TlZnScSe3 (R3m); HSE06; computed least direct gap 2.20 eV; computed band gap with spin-orbit coupling 1.38 eV; density 6.01 g/cm³; energy above competing phases 25 meV/atom
TlAuS$_2$ (Imma, orthorhombic); HSE06; computed least direct gap 0.64 eV; computed band gap with spin-orbit coupling 0.66 eV; density 8.25 g/cm³; energy above competing phases 111 meV/atom
ScAlN$_2$ (P3m1, trigonal); HSE06; computed least direct gap 4.63 eV; density 3.70 g/cm³; energy above competing phases 217 meV/atom
Mg5TeSe4 (R3m); HSE06+D3; computed least direct gap 2.34 eV; computed band gap with spin-orbit coupling 1.21 eV; density 4.60 g/cm³; energy above competing phases 23 meV/atom
Mg$_2$Be$_6$Te$_3$Se$_5$ (P1, triclinic); HSE06; computed least direct gap 3.49 eV
Hg7In2Se8S2 (P-4); HSE06; computed least direct gap 1.08 eV; computed band gap with spin-orbit coupling 1.02 eV
WSi$_2$N$_4$ (P6$_3$/mmc, hexagonal); HSE06; computed least direct gap 3.33 eV; computed band gap with spin-orbit coupling 2.94 eV
Cd$_5$SeS$_4$ (R3m, rhombohedral); HSE06; computed least direct gap 1.71 eV; computed band gap with spin-orbit coupling 1.59 eV
Ca$_9$In$_{10}$Si$_{12}$O$_{48}$ (F222, orthorhombic); HSE06; computed least direct gap 4.53 eV
NaCuTe (P63/mmc); HSE06; computed least direct gap 1.69 eV; computed band gap with spin-orbit coupling 1.51 eV
In$_4$AlN$_5$ (P2$_1$, monoclinic); r2SCAN; computed least direct gap 0.82 eV
Rb$_2$MgZn$_2$Sn$_2$S$_8$ (C2, monoclinic); HSE06; computed least direct gap 2.64 eV; computed band gap with spin-orbit coupling 2.57 eV
La$_2$MoO$_6$ (I4$_1$/acd, tetragonal); HSE06; computed least direct gap 4.14 eV; computed band gap with spin-orbit coupling 4.00 eV [experiment: optical gap 3.65 eV (at an unstated temperature, by reflection spectroscopy, on a powder)]
Ge$_{11}$S$_2$ (Cmcm, orthorhombic); HSE06; computed least direct gap 0.63 eV; computed band gap with spin-orbit coupling 0.56 eV; density 4.32 g/cm³; energy above competing phases 35 meV/atom
antiferroelectric orthorhombic PbHfO$_3$; HSE06; computed least direct gap 3.75 eV; computed band gap with spin-orbit coupling 3.45 eV [experiment: band gap 3.4 eV (perovskite, optical measurement)]
PbAl2Se2S2 (Cccm); HSEsol; computed least direct gap 2.96 eV; density 4.78 g/cm³; energy above competing phases 22 meV/atom
CsLiHfSe3 (Cmcm); HSE06; computed least direct gap 1.94 eV; computed band gap with spin-orbit coupling 1.76 eV
LaGdO$_3$ (Pnma, orthorhombic); HSE06; computed least direct gap 6.13 eV
Sr$_5$O$_4$ (I4/m, tetragonal); HSE06; computed least direct gap 1.46 eV
Th3N4 (R-3m); HSE06; computed least direct gap 2.86 eV; computed band gap with spin-orbit coupling 2.25 eV [experiment: band gap 1.7 eV]
Mg$_6$TiO$_8$ (Cmcm, orthorhombic); HSE06; computed least direct gap 5.42 eV; density 3.60 g/cm³
ilmenite-type MgGeO$_3$ (R$\bar{3}$, rhombohedral); HSE06; computed least direct gap 6.15 eV; computed band gap with spin-orbit coupling 6.00 eV; density 4.97 g/cm³; energy above competing phases 14 meV/atom [experiment: density 4.97 g/cm³ (ilmenite); MgGeO3 (Pbca): optical gap 5.68 eV (polycrystal, 295 K, diffuse reflectance)]
Al$_3$AsS$_3$ (Cmc2$_1$, orthorhombic); HSE06; computed least direct gap 3.29 eV; computed band gap with spin-orbit coupling 3.28 eV
Mg5Sc10Zr2Te21Se3 (P3m1), no spin; r2SCAN+rVV10; computed least direct gap 0.43 eV